{"formula": "NaSrLaWO6", "sg": "F-43m", "xc": "DFT (PBE)", "volume [Å³/atom]": 15.7}
{"formula": "CuCo7", "sg": "P4/mmm", "case": "-1.5% biaxial strain in the (001) plane, other dimensions held", "xc": "DFT (PBEsol)", "magnetic moment per atom [μ_B/atom]": 1.39}
{"formula": "LaBiGa2O6", "sg": "R3", "xc": "DFT (PBE)", "C13 [GPa]": 61.97, "C33 [GPa]": 184.9, "C44 [GPa]": 58.23, "VRH Poisson's ratio": 0.285, "longitudinal acoustic velocity (polycrystalline average) [km/s]": 5.205, "speed of sound (shear waves, polycrystal) [km/s]": 2.855}
{"formula": "NaAgO", "sg": "F-43m", "case": "+1% biaxial strain in the (001) plane", "xc": "SCAN", "calculated bandgap [eV]": 0.00}
{"formula": "rutile VO2", "case": "at 5 GPa", "xc": "DFT-LDA", "volume [Å³/atom]": 9.2, "experimental value": "VO2 (P42/mnm) at ambient pressure: volume = 9.77 Å³/atom (diffraction)"}
{"formula": "Mg3ZnSe4", "sg": "P-43m", "xc": "DFT (PBEsol)", "volume [Å³/atom]": 25.2}
{"formula": "cubic SrSnO3", "case": "-1% uniaxial strain along [111]", "xc": "DFT (PBE)", "electron band mass [mₑ]": 0.18}
{"formula": "Sc2Ge2S5", "sg": "P-3m1", "xc": "DFT-LDA", "harmonic mean of the directional hole effective masses [mₑ]": 0.397}
{"formula": "In2BP2As", "sg": "P3m1", "xc": "r2SCAN meta-GGA", "volume [Å³/atom]": 21.8}
{"formula": "NbW", "sg": "Pm-3m", "xc": "rSCAN", "calculated bandgap [eV]": 0.00}
{"formula": "MnPt5Ni6", "sg": "P4/mmm", "xc": "PET-OMat-S (machine-learned potential)", "Hill-averaged shear modulus G_H [GPa]": 79.72, "modulus of elasticity (Hill average) [GPa]": 210.8, "C11 [GPa]": 330.0, "C12 [GPa]": 128.6, "C13 [GPa]": 161.4, "C33 [GPa]": 231.8}
{"formula": "NiAgAl3", "sg": "P3m1", "case": "+2.4% biaxial strain in the (0001) plane", "xc": "r²SCAN+rVV10", "volume [Å³/atom]": 16.0}
{"formula": "AgCd2AlO4", "sg": "P2/m", "xc": "DFT (PBEsol)", "volume [Å³/atom]": 11.9}
{"formula": "Co5Ag6Cu", "sg": "P3m1", "case": "-1.2% biaxial strain in the (10-10) plane", "xc": "EAM (force field)", "volume [Å³/atom]": 14.2}
{"formula": "MnFe3PdNi3", "sg": "P4mm", "case": "+0.5% uniaxial strain along [110]", "xc": "DFT (PBE)", "lattice parameter a [angstrom]": 2.624, "lattice parameter c [angstrom]": 14.24, "volumetric mass density [g/cc]": 8.557, "average nearest-neighbour interatomic distance [angstrom]": 2.531, "minimum first-shell coordination distance d_min of Pd [angstrom]": 2.624, "longest Pd bond length in the first coordination shell [angstrom]": 2.741}
{"formula": "ZrScInC", "sg": "P-6m2", "case": "-3% biaxial strain in the (10-10) plane", "xc": "DFT (PBEsol)", "N(E) within ~0.2 eV of E_F [states/eV per atom]": 0.590, "E(ε) − E(0) [meV per atom]": 25.21, "mean in-plane stress σ_∥ (positive = tensile) [GPa]": -7.759}
{"formula": "antifluorite Na2Se", "case": "+1% biaxial strain in the (110) plane", "xc": "HSE06@PBE", "calculated lowest direct band-gap energy E_dir [eV]": 2.886}
{"formula": "Zr3V2N5", "sg": "Immm", "xc": "r2SCAN meta-GGA", "volumetric mass density [g/cc]": 6.614, "average nearest-neighbour interatomic distance [angstrom]": 2.211, "lattice parameter a [angstrom]": 3.168, "lattice parameter b [angstrom]": 4.474, "lattice parameter c [angstrom]": 15.79, "average Zr-site bond length (6 nearest neighbors) [angstrom]": 2.241}
{"formula": "Mg2SSe", "sg": "P4/mmm", "case": "-0.75% uniaxial strain along [110]", "xc": "HSE06@PBE", "calculated bandgap [eV]": 3.12}
{"formula": "Mg4CdPdAs4", "sg": "Pm", "xc": "DFT (PBEsol)", "volume [Å³/atom]": 20.4}
{"formula": "LaCu2Sn2", "sg": "P4/nmm", "xc": "r2SCAN meta-GGA", "remark": "doubtful: the k-mesh, or the interpolation on it, may be too coarse", "N(E) within ~0.2 eV of E_F [states/eV per atom]": 0.321}
{"formula": "cubic SrTiO3", "case": "-1% biaxial strain in the (110) plane", "xc": "DFT (PBE)", "remark": "without LO-TO splitting", "maximum zone-center phonon frequency (no LO-TO splitting) [1/cm]": 530, "experimental value": "unstrained SrTiO3 (cubic perovskite, Pm-3m): highest zone-centre phonon = 546 cm⁻¹ (earlier experimental reports)"}
{"formula": "ScInN2", "sg": "P3m1", "case": "-1% biaxial strain in the (0001) plane", "xc": "DFT (PBEsol)", "lowest optical phonon frequency at Γ (imaginary shown as negative) [1/cm]": 116.2, "direction-averaged optical dielectric constant": 6.871}
{"formula": "HfZr3O8", "sg": "P-4m2", "case": "-4.5% biaxial strain in the (001) plane, other dimensions held", "xc": "DFT (PBE)", "harmonic mean of the directional hole effective masses [mₑ]": 1.078, "E(ε) − E(0) [meV per atom]": 91.48, "mean in-plane stress σ_∥ (positive = tensile) [GPa]": -30.76}
{"formula": "ZrPtGe2", "sg": "Pmn2_1", "case": "+3% shear strain between [010] and [100]", "xc": "PET-OMAD-S (machine-learned potential)", "E(ε) − E(0) [meV per atom]": 3.353, "shearing stress [GPa]": 2.064}
{"formula": "thortveitite-type Mn2P2O7", "case": "-0.5% biaxial strain in the (100) plane", "xc": "HSE06 hybrid DFT", "calculated bandgap [eV]": 4.54}
{"formula": "Bi2CoFeO6", "sg": "R3", "xc": "DFT (PBEsol)", "ΔE_f [eV/atom]": -1.23}
{"formula": "HfMoN2", "sg": "P6_3/mmc", "case": "at 4 GPa", "xc": "revPBE+SOC", "volume [Å³/atom]": 11.0}
{"formula": "B1 KCl", "xc": "SevenNet-0 (machine-learned potential)", "Hill-averaged shear modulus G_H [GPa]": 6.65, "modulus of elasticity (Hill average) [GPa]": 17.09, "C11 [GPa]": 32.38, "C12 [GPa]": 3.68, "C44 [GPa]": 3.74, "VRH Poisson's ratio": 0.285, "experimental value": "shear modulus = 9.46 GPa (rock salt, single crystal, 298 K, Hill average of single-crystal elastic constants, ultrasonic pulse), Young's modulus = 23 GPa (polycrystal, 298 K), C11 = 40.9 GPa (single crystal, 298 K), C12 = 6.9 GPa (295 K), C44 = 6.33 GPa (NaCl structure, single crystal, ultrasonic pulse superposition), Poisson's ratio = 0.28 (rock salt, 298 K, Hill average from single-crystal elastic constants, ultrasonic pulse)"}
{"formula": "B3 AlSb", "xc": "DFT (PBE)", "bulk modulus B_0 [GPa]": 50, "experimental value": "bulk modulus = 59.3 GPa (single crystal, 300 K)"}
{"formula": "Pt4S3Se5", "sg": "P3m1", "xc": "rev-vdW-DF2", "calculated bandgap [eV]": 0.00}
{"formula": "In3GaP3Sb", "sg": "Pm", "xc": "vdW-DF-C09", "volume [Å³/atom]": 26.8}